## Fe3Ni2Co3Ga2 (space group P4mm)
MACE-MPA-0 (machine-learned potential) results
lowest optical phonon at the zone centre (negative if imaginary): 82.53 cm⁻¹

## cubic chromium nitride
PBE results
remark: not the ground state
density of states within about 0.2 eV of the Fermi level: 1.154 states/eV per atom
mean Fermi velocity: 2.132 10⁵ m/s
spin polarisation near the Fermi level: 72.14 %
shear modulus (Hill average): 101.9 GPa
Young's modulus (Hill average): 261.0 GPa
elastic constant C11: 366.8 GPa
observed: Young's modulus 400 GPa (B1-NaCl); CrN (Fm-3m): C11 540 GPa (film, X-ray diffraction strain analysis of a polycrystalline coating)

## Pb2TiSnO6 (space group R3m), in the unit cell of Pb2ZrSnO6
PBEsol+U results
mean electron effective mass: 0.55 electron masses

## Sn5SiGe6 (space group P3m1), +2% isotropic strain within the (11-20) plane
PET-OMat-S (machine-learned potential) results
energy relative to the unstrained cell: 6.737 meV/atom
mean in-plane stress, positive in tension: 1.851 GPa

## bcc iron, +2% isotropic strain within the (001) plane
LDA results
volume: 10.6 Å³ per atom
observed: unstrained Fe (Im-3m): volume 11.73 Å³/atom (diffraction)

## wurtzite indium antimonide
vdW-DF-C09 results
remark: doubtful
elastic constant C44: 14.86 GPa
Poisson's ratio (Hill average): 0.323
Vickers hardness (empirical estimate): 2.574 GPa
longitudinal speed of sound in a polycrystal: 3.427 km/s
transverse speed of sound in a polycrystal: 1.751 km/s
elastic Debye temperature: 178.0 K
observed: InSb (F-43m): Poisson's ratio 0.298 (isotropic average of measured elastic constants), longitudinal speed of sound 3.4 km/s, transverse speed of sound 1.91 km/s (293 K), Debye temperature 202 K; InSb (sphalerite, F-43m): Vickers hardness 220 kgf/mm², or 2.16 GPa (square pyramid, H50)

## AgAl3 (space group I4/mmm)
PET-MAD-S 1.6 (machine-learned potential) results
volume: 16.1 Å³ per atom

## IrO2 (space group P42/mnm), -1% biaxial strain in the (110) plane
r2SCAN results
density of states within about 0.2 eV of the Fermi level: 0.479 states/eV per atom
energy relative to the unstrained cell: 5.286 meV/atom
mean in-plane stress, positive in tension: -7.657 GPa